First-principles data

DFT-r2SCAN run on Cs3Rb4GdO5 in P1, no. 1 finished: density ρ = 4.68 g/cm^3, formation energy ΔEcp relative to the most competing phases = 22 meV atom⁻¹, atomization energy per atom = 3.40 eV per atom
a learned potential, on slabs that it relaxed and DFT didn't run on EuIr2B2 in I4/mmm, face: (0 0 1) finished: ⟨γ⟩_Wulff (MLIP-relaxed slabs, not DFT-relaxed) = 1.82 J m-2, relative area of the predominant {hkl} family on the equilibrium crystal shape (ECS), from MLIP-optimized slabs without DFT reoptimization = 30 %, equilibrium crystal shape (ECS) flatness (slabs relaxed by ML potential, not DFT) = 1.6, Wulff shape elongation (MLIP-relaxed slabs, no DFT relaxation) = 1, Wulff particle sphericity Ψ (surface slabs relaxed by a machine-learning force field, not DFT) = 0.93, {001} contribution to the surface area of the equilibrium crystal shape (ECS), from slabs optimized with an ML potential rather than DFT = 21 %
a hybrid's calculation of manganese's light (HSE06 ΔSCF on r2SCAN+U's structure, scaled to measurement) run on LaMgAlS4 in Ama2, no. 40, ion: Mn2+ finished: emission energy Eem of Mn²⁺ = 1.72 eV
r2SCAN+rVV10 run on alpha-ThC2 finished: enthalpy of formation = -0.40 eV per atom [experimental value: formation enthalpy = -117.2 kJ/mol (monoclinic, 298 K)]
PET-MAD (on structures that it relaxed, not DFT) run on Heusler Rh2MnGe in Fm-3m, no. 225, (110) slab finished: Ea(CH4(g) dissociative adsorption, MLIP//MLIP) = 0.08 eV, energy barrier for CH4(ads) dissociation from a machine learning force field (MLFF), with structures optimised by the same model = 0.37 eV
DFT-r2SCAN run on AuTh2N2 in I4/mmm, no. 139, (101) slab (remark: perhaps lowered by a distortion) finished: E_surf = 1.06 J m-2
DFT-r2SCAN run on AcGaGe in P-3m1, no. 164, (10-12) slab finished: E_surf = 0.77 J m-2
DFT-r2SCAN run on CaNi3Cu2 in P6/mmm, no. 191 (remark: the magnetic order is undecided) finished: maximum local magnetic moment = 0.23 Bohr magnetons, volume magnetization μ0M = 0.08 T, absolute value of the spin polarization at EF = 43 %, energy of the lowest non-ferromagnetic order relative to the ferromagnetic state = 0.0 meV per magnetic atom
DFT-PBEsol run on anion-first Al3InAs4/Al3GaAs2Sb2 interface with Al3GaAs2Sb2 under +0% strain finished: barrier strain magnitude = 2.27 %
DFT-r2SCAN run on NaGdCu2P2 in P-3m1, no. 164 (remark: the magnetic order is undecided) finished: magnetic moment = 1.17 μ_B/atom
r2SCAN+rVV10 run on Y2CuO2Cl3 in P21/m, no spin finished: density ρ = 4.12 g/cm^3, atomization energy per atom = 5.55 eV per atom
DFT-r2SCAN run on Rh3Se8 in R-3, no. 148 finished: density ρ = 7.16 g/cm^3, formation energy ΔEcp relative to the most competing phases = -34 meV atom⁻¹, atomization energy per atom = 3.78 eV per atom, total DOS at the Fermi energy = 0.27 per eV per atom